| Formula | Space group | Functional | Atomic volume [Å^3/atom] | experiment |
|---|---|---|---|---|
| CeIr2B2C | I4/mmm | MACE-MPA-0 (machine-learned potential) | 12.8 | volume = 12.79 Å³/atom (diffraction) |
| Sr3CaPd4Cu2Ge6 | Cm | PET-OMat-S (machine-learned potential) | 21.1 | - |
| RbCaVCl6 | P312 | r2SCAN | 31.1 | - |
| Fe5AlSi4 | P4/mmm | MACE-MPA-0 (machine-learned potential) | 10.4 | - |
| Ir₄RuMn | #10 | PBEsol | 13.5 | - |
| Pt5P2 | C2/c | PET-OMAD-S (machine-learned potential) | 15.2 | - |
| InLi₂SbSe₄ | #119 | r2SCAN | 22.3 | - |
| Ti₂Ge | #140 | r2SCAN | 16.1 | - |
| K3InBr4 | I4/mmm | r2SCAN | 36.2 | - |
| Sr₂SiGeH₁₂ | #166 | PET-OMAD-S (machine-learned potential) | 9.8 | - |
| Ga2SiO5 | Cmcm | r2SCAN | 10.0 | - |
| Zn₄Ca₅Sr | #123 | r2SCAN | 28.8 | - |
| TaSrBa₂O₆ | #12 | PBEsol | 16.0 | - |
| Zn₃BeSe₄ | #121 | HSE06 | 21.4 | - |
| SnZn₂GeAs₄ | #82 | r2SCAN | 23.8 | - |
| GaRu₃Ti₂ | #123 | PBEsol | 13.9 | - |
| MgK₂GeS₄ | #121 | PBEsol | 23.1 | - |
| Zn₂CuRh₃ | #65 | PET-OMat-S (machine-learned potential) | 13.6 | - |
| SnZn₂Se₂S₂ | #3 | PET-MAD-S 1.6 (machine-learned potential) | 24.0 | - |
| rhombohedral neodymium oxyfluoride | - | MACE-MPA-0 (machine-learned potential) | 15.4 | volume = 14.74 Å³/atom (diffraction) |
| Sc₃LuH₄O₄Se₄ | #8 | r2SCAN | 14.8 | - |
| Sn₂ZrHfS₈ | #12 | PET-MAD-S 1.6+D3(BJ) (machine-learned potential) | 23.1 | - |
| Al₂In₄P₃As₃ | #8 | PET-OMat-S (machine-learned potential) | 25.9 | - |
| Al₃Co₃Cu₂Ta | #38 | PBEsol | 12.7 | - |